Calculated properties

Nb2O3Br4 (C2) | r²SCAN+rVV10 | V/N 24 Å^3/atom
BaB2S4 (#97) | r²SCAN+rVV10 | V/N 21 Å^3/atom [experiment: BaB2S4 (Cc): volume = 20.99 Å³/atom (diffraction)]
ordered Rb0.75Na0.25Ge (#9) | r²SCAN | V/N 35 Å^3/atom
PbCdHf2O6 (R3) | r²SCAN | V/N 13 Å^3/atom
Mo2CF2 (#164) | DD-RSH-CAM with spin-orbit coupling | calculated band-gap energy 0.6 eV
Sr4As2O (#139) | r²SCAN | density 4.46 g cm⁻³ | energy relative to competing phases -41 meV per atom | crystal binding energy relative to isolated atoms 4.10 eV/atom
ordered Sn0.5Ge0.5S (#26) | r²SCAN+rVV10 | ΔHf -0.4 eV/atom
NaKAsP2 (#69) | r²SCAN+rVV10 | ΔHf -0.5 eV/atom